When tetragonal RuZn4Cd2 intermetallic (I4/mmm, No. 139) is calculated with optB86b-vdW, the cell volume per atom is 17.1 Å³/atom.
We ran mBEEF on antiperovskite Ca3SnO (Pm-3m) (at 1 GPa) and found that its cell volume per atom is 22.6 Å³/atom. In experiments on Ca3SnO (Pm-3m) at ambient pressure, the volume is 22.59 Å³/atom (diffraction).
When C8H12S4 (P-1) (at 0.5 GPa) is calculated with rVV10, the cell volume per atom is 10.5 Å³/atom.
We ran r²SCAN+D3(BJ) on monoclinic C14H8Se2 (P21/c, No. 14) and found that its cell volume per atom is 11.5 Å³/atom. Experimentally, it has a volume of 12.07 Å³/atom (298 K, diffraction).